[DFT-HSE06] Ga7NP6 (space group I-4m2): calculated minimum direct band gap = 1.643 eV, mh* (harmonic average over directions) = 0.251 mₑ
[DD-PBE0] ZnSrAs (space group C2/m), cell parameters taken from SrZnP: calculated minimum direct band gap = 1.352 eV
[DFT-HSE06] Al4InN2P3 (space group R3m), under biaxial strain of +2% in the (10-10) plane: calculated minimum direct band gap = 0.297 eV, total energy per atom referenced to zero strain = 9.213 meV per atom, average in-plane stress (σxx + σyy)/2 (tensile > 0) = 4.258 GPa
[DFT-r2SCAN] Al2SrBa2As4 (space group C2/m), cell parameters taken from Ba2CaAl2As4: calculated minimum direct band gap = 0.559 eV
[rev-vdW-DF2] ordered Cd0.5Hg0.5S (space group P3m1) (remark: doubtful: the gap is so narrow that the bands may be crossed or inverted): calculated minimum direct band gap = 0.053 eV
[DFT-PBEsol] CdHg2Zn3Se6 (space group Pmm2) (remark: doubtful: the gap is so narrow that the bands may be crossed or inverted): calculated minimum direct band gap = 0.143 eV
[DD-RSH-CAM] orthorhombic beryllium silicon nitride: calculated minimum direct band gap = 7.800 eV
[DFT-HSE06] CuTaO3 (space group R-3c): calculated minimum direct band gap = 2.241 eV; vs expt.: band gap = 2.23 eV (powder, diffuse reflectance)
[DFT-HSE06] LaInNa2IBr5 (space group P1): calculated minimum direct band gap = 4.077 eV
[DFT-HSE06] GaAgMgSe2S (space group P1): calculated minimum direct band gap = 1.654 eV
[revPBE0+SOC] Al4GaN5 (space group Immm), -3.6% biaxial strain in the (001) plane, other dimensions held: calculated minimum direct band gap = 5.658 eV
[rVV10] GaBr2I (space group C2/m), under an applied pressure of 2 GPa: calculated minimum direct band gap = 2.166 eV
[GW (G₀W₀@r²SCAN)] In4AlN5 (space group I-4m2): calculated minimum direct band gap = 0.616 eV
[SCAN0] ordered Hg0.25Zn0.75S0.5Te0.5 (space group R3m): calculated minimum direct band gap = 0.914 eV
[optB88-vdW] Tl2CdZnF6 (space group P4/mmm), +2.4% biaxial strain in the (001) plane, other dimensions held: calculated minimum direct band gap = 3.795 eV
[r²SCAN+D3(BJ)] Cs2SeI4 (space group I4/mmm), -2.4% biaxial strain in the (001) plane: calculated minimum direct band gap = 1.772 eV
[DFT-PBEsol] Mo3WO12 (space group Cm): calculated minimum direct band gap = 1.110 eV
[TASK] Pb3Ge2Se2Te3 (space group R3m): calculated minimum direct band gap = 1.453 eV
[DD-r²SCANH] ZnCd6S7 (space group R3m): calculated minimum direct band gap = 2.500 eV
[HSE06+D3] OsO4 (space group I-42m): calculated minimum direct band gap = 4.767 eV
[DFT-HSE06] Sc2PbZrO6 (space group R3): calculated minimum direct band gap = 4.355 eV, arithmetic mean of the Voigt and Reuss shear moduli = 66.95 GPa, VRH Young's modulus = 175.4 GPa, elastic tensor component C11 = 281.2 GPa, elastic tensor component C12 = 138.9 GPa, elastic tensor component C13 = 91.28 GPa
[TASK] strontium tungstate (space group I4_1/a), cell parameters taken from BaWO4: calculated minimum direct band gap = 5.671 eV
[GW (G₀W₀@r²SCAN)] ZrSe2I2 (space group C2/m): calculated minimum direct band gap = 2.341 eV
[mBEEF] beta-barium hexafluorozirconate, under biaxial strain of -1.5% in the (001) plane: calculated minimum direct band gap = 7.225 eV